DFT results

Formula	Symmetry	Case	Method	Result	measured
Sr₃SnSe₄	No. 221	-	PET-OMAD-S (machine-learned potential)	B_0 48 GPa	-
D019 WCo₃	No. 194	-2% [0001] uniaxial strain	EAM (force field)	mean atomic volume 12 Å³ per atom	unstrained WCo3 (P63/mmc): volume = 11.69 Å³/atom (diffraction)
CaLuLiS₃	No. 12	-	r2SCAN+rVV10	E_f -2.3 eV atom⁻¹	-
orthorhombic SrCuO₂	-	+2.4% [010]/[001] shear strain	r2SCAN+D3(BJ)	average DOS within approximately ±0.2 eV of the Fermi level 0.167 states/eV per atom; energy difference ΔE with respect to the unstrained lattice 2.021 meV atom⁻¹; σ_shear 1.921 GPa	-